Q: What does AM05 give for MoAg (P4/mmm) (+1.2% biaxial strain in the (001) plane)?
A: The V/N is 15.9 A^3/atom.

Task: estimate the DFT-PBE result for KBaFe4As4 (Cmmm).
Answer: V/N 20.4 A^3/atom

Task: estimate the PET-MAD-S 1.6 (machine-learned potential) result for orthorhombic Ti5Nb (Pmmm) (-1.2% biaxial strain in the (010) plane) (remark: doubtful: it relaxed to a cell whose proportions differ from the given one's by over 8%).
Answer: V/N 17.5 A^3/atom

Task: estimate the DFT (LDA) result for tetragonal Sr6PbSnO2 (P4/mmm).
Answer: V/N 25.7 A^3/atom

Q: What does DFT-PBE give for cubic Co3CdN (Pm-3m)?
A: The V/N is 11.4 A^3/atom.
Measurements on Co3CdN (Pm-3m) find a volume of 11.34 Å³/atom (diffraction).

Q: What does DFT (LDA) give for trigonal Te (P3121)?
A: The V/N is 32.1 A^3/atom.
As measured, it has a volume of 33.94 Å³/atom (diffraction).

Task: estimate the vdW-DF-C09 result for monoclinic Li6NbAsO8 (P2) (+1% uniaxial strain along [010]).
Answer: V/N 9.1 A^3/atom

Q: What does PET-MAD-S 1.6+D3(BJ) (machine-learned potential) give for triclinic Zr2Br3Cl5 (P1) (-2% biaxial strain in the (001) plane)?
A: The V/N is 28.7 A^3/atom.

Q: What does SevenNet-0 (machine-learned potential) give for rhombohedral Zn2ScAl3O8 (R-3m)?
A: The V/N is 10.3 A^3/atom.

Q: What does DFT-PBEsol give for trigonal PbZnSSe (P3m1)?
A: The V/N is 27.4 A^3/atom.

Q: What does DFT (LDA) give for tetragonal Pb2CdCl6 (I4/mmm)?
A: The V/N is 24.4 A^3/atom.

Q: What does MACE-MPA-0 (machine-learned potential) give for rhombohedral Al2SbP (R3m) (Pm order with 50% unlike pairs)?
A: The V/N is 24.7 A^3/atom.